{"compound": "monoclinic nickel cobalt manganese selenide (NiCoMnSe3)", "space_group": "P21/m", "method": "r2SCAN+rVV10", "magnetic moment per atom [Bohr magnetons per atom]": 0.00}
{"compound": "triclinic B4 Bi1 H3 O9", "space_group": "P-1", "method": "r2SCAN+rVV10", "ΔE_hull [meV/atom]": 15, "atomization energy per atom [eV/atom]": 5.60, "density [g cm⁻³]": 3.91, "SOC-corrected formation energy [eV/atom]": -2.022}
{"compound": "tetragonal intermetallic Sc2Pd9Ag", "space_group": "P4/mmm", "method": "r²SCAN", "elastic constant C11 [GPa]": 192, "elastic constant C12 [GPa]": 142, "elastic constant C13 [GPa]": 138, "elastic constant C33 [GPa]": 199, "elastic constant C44 [GPa]": 76.7, "elastic constant C66 [GPa]": 83.1}
{"compound": "orthorhombic hafnium cobalt germanide (HfCoGe)", "space_group": "Pnma", "method": "r²SCAN", "g(EF) [per eV per atom]": 0.41}
{"compound": "CaFeCmHfO6", "space_group": "F-43m", "method": "r2SCAN+U", "E_f [eV/atom]": -3.00}
{"compound": "orthorhombic cesium iron sulfide (Cs3FeS3)", "space_group": "Cmce", "method": "r2SCAN+rVV10", "EFG Vzz (Fe) [×10²¹ V/m²]": 3.89, "(Vxx − Vyy)/Vzz at the Fe site": 0.52}
{"compound": "orthorhombic intermetallic Nb5Rh6Au", "space_group": "Immm", "method": "r²SCAN", "colour parameter L*": 83, "a*": 0.00, "color parameter b*": 1, "C* value in CIELAB color space": 1}
{"compound": "CsInO2", "space_group": "I-42d", "method": "r²SCAN", "E(VB) − E(VB−1) [eV]": 0.10}
{"compound": "La2Sc2In2O", "space_group": "I4/mmm", "method": "r²SCAN", "shear modulus [GPa]": 40.2, "modulus of elasticity [GPa]": 99.2, "Poisson coefficient": 0.23, "density [g cm⁻³]": 5.84, "bulk modulus [GPa]": 61.1, "universal elastic anisotropy index": 0.77}
{"compound": "TlFe2Br6", "space_group": "C2", "method": "r2SCAN+U+rVV10", "atomic volume [Å³ per atom]": 34.4}
{"compound": "hexagonal strontium palladium copper antimonide (Sr2PdCuSb2)", "space_group": "P-6m2", "method": "r2SCAN+rVV10", "EFG Vzz (Sr) [×10²¹ V/m²]": -1.23, "(Vxx − Vyy)/Vzz at the Sr site": 0.00, "abs(CQ) for Sr [MHz]": 9.06, "highest Sr NQR frequency [MHz]": 1.51, "EFG Vzz (Pd) [×10²¹ V/m²]": 5.05, "(Vxx − Vyy)/Vzz at the Pd site": 0.00}
{"compound": "hexagonal As3 Ge1 Mg1 Rh6", "space_group": "P-6m2", "method": "r²SCAN", "spectral reflectance R(λ) at 450 nm [%]": 49, "spectral reflectance R(λ) at 550 nm [%]": 48, "spectral reflectance R(λ) at 633 nm [%]": 50, "spectral reflectance R(λ) at 650 nm [%]": 50}
{"compound": "triclinic Ce3 Li1 O16 P4", "space_group": "P1", "method": "r2SCAN+U", "width of the fully spin-polarized energy window below the VBM [eV]": 1.56, "energy separation between the spin-up and spin-down conduction band minima [eV]": 0.21}
{"compound": "MnTiF6·6H2O", "space_group": "R-3", "method": "r2SCAN+U+rVV10", "width of the fully spin-polarized energy window below the VBM [eV]": 2.32, "energy separation between the spin-up and spin-down conduction band minima [eV]": 0.01}
{"compound": "LiMn2(PO4)2", "space_group": "P21", "method": "r2SCAN+U shifted to the HSE06 gap", "RI at 589 nm (4° from the c axis)": 0.21, "RI at 589 nm (along b)": 0.92, "refractive index at 589 nm nearly normal to the bc plane": 1.80}
{"compound": "orthorhombic C5H5NO5S", "space_group": "P212121", "method": "r2SCAN+rVV10", "atomic volume [Å³ per atom]": 9.8, "measured": "volume 10.53 Å³/atom (293 K, diffraction)"}